## TaVNbCN2 [Amm2], 1 + 1 superlattice
DFT (r2SCAN) results
average volume per atom: 10.9 Å³/atom

## antifluorite sodium selenide [#225]
DFT-PBEsol results
average volume per atom: 25.9 Å³/atom
measured: volume = 26.31 Å³/atom (diffraction)

## cubic LaAlO3 [Pm-3m]
MACE-MPA-0 (machine-learned potential) results
average volume per atom: 11.1 Å³/atom
measured: volume = 11.08 Å³/atom (diffraction)

## CsCuS2 [Cmcm]
DFT (r2SCAN) results
average volume per atom: 35.3 Å³/atom